DFT results

Within evGW@r2SCAN, In-site As (As_In) in corundum-type In2S3 (1/12 substitution) is found to have a calculated largest E_g near the Fermi energy of 1.588 eV and a calculated E_LUMO − E_HOMO of 1.588 eV. Experimentally, undoped In2S3 (β, I41/amd) has a band gap of 2.0 eV.
TlMo2O2Cl7 (space group P-1) was studied in HSE06 (remark: doubtful), where its calculated largest E_g near the Fermi energy equals 2.470 eV.
A neutral native Cl interstitial (Cl_i) in CsLiTeCl6 (space group P312) (27-atom supercell) was studied in LC-ωPBE (remark: doubtful: the run may have ended in a false, metastable or unconverged electronic or spin state), where its calculated largest E_g near the Fermi energy equals 3.962 eV, its calculated E_LUMO − E_HOMO equals 0.000 eV, its net spin magnetic moment per cell equals 0.000 μ_B and its maximum local spin moment equals 0.000 μ_B.
Ba-site Pb (Pb_Ba) in Ba2V2O7 (space group C2/m) (1/6 substitution) was studied in HSE06, where its calculated largest E_g near the Fermi energy equals 4.166 eV and its calculated E_LUMO − E_HOMO equals 4.166 eV. Measurements on undoped Ba2V2O7 (P-1) find a band gap of 3.09 eV (powder, UV-visible absorption edge).
Within MS2, Al-site Sn (Sn_Al) in AlAs (dopant: Sn, 25%) is found to have a calculated largest E_g near the Fermi energy of 0.853 eV and a calculated E_LUMO − E_HOMO of 0.000 eV. In the lab, undoped AlAs (F-43m) shows a band gap of 2.17 eV (300 K, indirect).
La2Ti2SiO9 (space group C2/m) was studied in HSE06, where its calculated largest E_g near the Fermi energy equals 4.234 eV and its calculated E_LUMO − E_HOMO equals 4.234 eV.
A neutral S vacancy (Vac_S) (3-fold site) in Na2NbVS4 (space group P-6m2) (32-atom supercell) was studied in HSE06 (remark: doubtful: a label or description may not fit the structure that was computed), where its calculated largest E_g near the Fermi energy equals 0.435 eV, its calculated E_LUMO − E_HOMO equals 0.435 eV, its net spin magnetic moment per cell equals 4 μ_B and its maximum local spin moment equals 2.183 μ_B.
Within SOGGA, vanadium-site Ti (Ti_V) in Rb2CuVS4 (space group Fddd) (1/4 substitution) is found to have a calculated largest E_g near the Fermi energy of 1.185 eV and a calculated E_LUMO − E_HOMO of 0.000 eV.
Sc13Ag13S2O24 (space group P-1) (two solute atoms far from each other) was studied in HSE06, where its calculated largest E_g near the Fermi energy equals 3.291 eV, its calculated E_LUMO − E_HOMO equals 3.291 eV and its energy of the pair relative to the two isolated defects equals -0.386 eV.
Within LAK, Sc-site Ge (Ge_Sc) (site 1 of 3) in ScInN2 (space group P3m1) (1/9 substitution) is found to have a calculated largest E_g near the Fermi energy of 1.193 eV and a calculated E_LUMO − E_HOMO of 0.000 eV.
Within HISS, CdSn5O6 (space group P1) is found to have a calculated largest E_g near the Fermi energy of 1.073 eV and a calculated E_LUMO − E_HOMO of 1.073 eV.
Within HSE06, Li-site Na (Na_Li) in K2Li2RhO4 (space group C2/m) (dopant: Na, 12.5%) (remark: doubtful: the cell isn't fully relaxed) is found to have a calculated largest E_g near the Fermi energy of 1.061 eV, a calculated E_LUMO − E_HOMO of 1.061 eV, a net spin magnetic moment per cell of 4 μ_B and a maximum local spin moment of 0.627 μ_B.
A neutral In vacancy (V_In) (site 4 of 4) in In2GaP2As (space group Cm) (36-atom supercell) was studied in HSE06, where its calculated largest E_g near the Fermi energy equals 0.477 eV, its calculated E_LUMO − E_HOMO equals 0.000 eV and its maximum local spin moment equals 0.459 μ_B.
Within HSE06, Cs2PdI2Br4 (space group I4/mmm) is found to have a calculated largest E_g near the Fermi energy of 1.530 eV and a calculated E_LUMO − E_HOMO of 1.530 eV.
Neutral S on the Se site (S_Se) in AgIn5S4Se4 (space group P-42m) (28-atom supercell) was studied in HSE06, where its calculated largest E_g near the Fermi energy equals 1.195 eV and its calculated E_LUMO − E_HOMO equals 1.195 eV.
Eu2CoS2Te2O14 (space group P-1) was studied in HSE06 (remark: doubtful), where its calculated largest E_g near the Fermi energy equals 2.606 eV.
V substituting for Nb in GaNbO4 (space group P2/c) (1 in 8) was studied in optPBE-vdW, where its calculated largest E_g near the Fermi energy equals 2.586 eV and its calculated E_LUMO − E_HOMO equals 2.586 eV.
Within HISS, In-site Cd (Cd_In) in In2MnTeO8 (space group Cmmm) (1/4 substitution) is found to have a calculated largest E_g near the Fermi energy of 1.832 eV, a calculated E_LUMO − E_HOMO of 0.000 eV, a net spin magnetic moment per cell of 5 μ_B and a maximum local spin moment of 2.832 μ_B.
A neutral Rh interstitial in HgRhF6 (space group R-3) (32-atom cell) was studied in r2SCANh, where its calculated largest E_g near the Fermi energy equals 1.742 eV, its calculated E_LUMO − E_HOMO equals 0.000 eV, its net spin magnetic moment per cell equals 1 μ_B and its maximum local spin moment equals 0.212 μ_B.
Ga-site Cd (Cd_Ga) (site 1 of 8) in Ga8TeSe4S3 (space group P3m1) (1/24 substitution) was studied in LDA, where its calculated largest E_g near the Fermi energy equals 0.309 eV and its calculated E_LUMO − E_HOMO equals 0.000 eV.
LiNbO3-type ZnTiO3 (space group R3c) was studied in DSH, where its calculated largest E_g near the Fermi energy equals 5.418 eV and its calculated E_LUMO − E_HOMO equals 5.418 eV. Measurements on ZnTiO3 (R-3) find a band gap of 3.1 eV.
B-site Ge (Ge_B) in Ba2BO3Br (space group P-3m1) (1/6 substitution) was studied in B1WC, where its calculated largest E_g near the Fermi energy equals 2.158 eV, its calculated E_LUMO − E_HOMO equals 1.844 eV, its net spin magnetic moment per cell equals 1 μ_B and its maximum local spin moment equals 0.291 μ_B.
Ag-site Cd (Cd_Ag) in BaAgTeF (space group P4/nmm) (dopant: Cd, 12.5%) was studied in r2SCAN (remark: doubtful: the cells may be in different spin or electronic states, so their differences needn't come from the stated change), where its calculated largest E_g near the Fermi energy equals 1.628 eV.
A sheet of Hf5S7Se3 was studied in HISS, where its calculated largest E_g near the Fermi energy equals 2.121 eV and its calculated E_LUMO − E_HOMO equals 2.121 eV.
Within HSE06, Ba6HfO8 (space group Fm-3m) is found to have a calculated largest E_g near the Fermi energy of 3.797 eV and a calculated E_LUMO − E_HOMO of 3.797 eV.
Within evGW0@PBEsol, BeZn3S2Se2 (space group Cmm2) is found to have a calculated largest E_g near the Fermi energy of 3.275 eV and a calculated E_LUMO − E_HOMO of 3.275 eV.
Within r2SCAN, stannite Cu2ZnGeS4 (space group I-42m) is found to have a calculated largest E_g near the Fermi energy of 0.792 eV and a calculated E_LUMO − E_HOMO of 0.792 eV. As measured, it has a band gap of 2.25 eV (stannite, 300 K, direct).
Within HSE06, NbIrCuAl (space group F-43m) is found to have a calculated largest E_g near the Fermi energy of 0.570 eV and a calculated E_LUMO − E_HOMO of 0.570 eV.
La-site Lu (Lu_La) in La3BiO6 (space group R-3) (1/12 substitution) was studied in DD-RSH-CAM, where its calculated largest E_g near the Fermi energy equals 4.550 eV and its calculated E_LUMO − E_HOMO equals 4.550 eV.
C substituting for N (site 4 of 7) in Al2B5N7 (space group R3m) (3.57% C) was studied in rSCAN, where its calculated largest E_g near the Fermi energy equals 3.091 eV and its calculated E_LUMO − E_HOMO equals 0.000 eV.
Within r2SCAN, Mg2Zn5CdSe8 (space group I-4m2) (two solute atoms far from each other) is found to have a calculated largest E_g near the Fermi energy of 2.029 eV and a calculated E_LUMO − E_HOMO of 2.029 eV.
Within TASK, Cd substituting for Zn in CuZnGaSe3 (space group Cm) (1 in 6) is found to have a calculated largest E_g near the Fermi energy of 0.849 eV and a calculated E_LUMO − E_HOMO of 0.849 eV.